How well do first-principles methods describe Sr8Cu3In4N5 (Immm)?

Density. Calculations give 5.35 g/cm³ with r2SCAN+rVV10, 5.16 g/cm³ with DFT-PBE and 5.26 g/cm³ with DFT (r2SCAN). Measurements give 5.26 g/cm³ (orthorhombic, single crystal, calculated from X-ray cell).

Volume. Calculations give 22.87 Å³/atom with DFT-PBE, 22.42 Å³/atom with DFT (r2SCAN) and 22.07 Å³/atom with r2SCAN+rVV10. Experiment gives 22.43 Å³/atom (diffraction).